Computed values

[DFT (PBEsol)] orthorhombic Cs2VI3F (Immm), under uniaxial strain of +3% in the [010] direction: average volume per atom = 35.5 Å3/atom
[MACE-MPA-0 (machine-learned potential)] orthorhombic Nb4MoN5 (Amm2): average volume per atom = 10.7 Å3/atom
[hybrid DFT (HSE06)] hexagonal Co4PtNi (P6/mmm), under 9 GPa pressure: average volume per atom = 11.6 Å3/atom
[DFT (r2SCAN)] orthorhombic Ag2ZnTiS2Te2 (Fmm2): average volume per atom = 25.9 Å3/atom
[hybrid DFT (HSE06)] BaCaBiH (P-6m2): average volume per atom = 29.5 Å3/atom
[r²SCAN50] In2Ga2As3Sb (P3m1), +0.8% uniaxial strain along [1-100]: average volume per atom = 26.3 Å3/atom
[DFT (PBEsol)] orthorhombic ordered Ba0.5Sr0.5O2 (Cmmm), biaxially strained by -0.5% in the (100) plane: average volume per atom = 14.9 Å3/atom
[DFT (PBEsol)] AgInAu2 (Pmm2): average volume per atom = 18.3 Å3/atom
[hybrid DFT (HSE06)] hexagonal BaLiSi (P63/mmc): average volume per atom = 29.1 Å3/atom
[DFT (r2SCAN)] orthorhombic ordered Si0.5Ge0.5 (Amm2): average volume per atom = 21.4 Å3/atom
[DFT (r2SCAN)] GaAlBNAs2 (Cm): average volume per atom = 15.8 Å3/atom
[SCAN+rVV10] tetragonal W2B (I4/mcm): average volume per atom = 12.1 Å3/atom [lab value: volume = 12.26 Å³/atom (diffraction)]
[HSE06+D3(BJ)] 1T-HfSe2 (P-3m1), under 1 GPa pressure: average volume per atom = 23.2 Å3/atom
[DFT (PBEsol)] Ag2Mg2In2TeSe5 (P1): average volume per atom = 27.9 Å3/atom
[DFT (r2SCAN)] tetragonal SrNi2As2 (I4/mmm), biaxially strained by +3% in the (100) plane: average volume per atom = 19.0 Å3/atom
[DFT (r2SCAN)] orthorhombic V3Ru (Immm): average volume per atom = 13.2 Å3/atom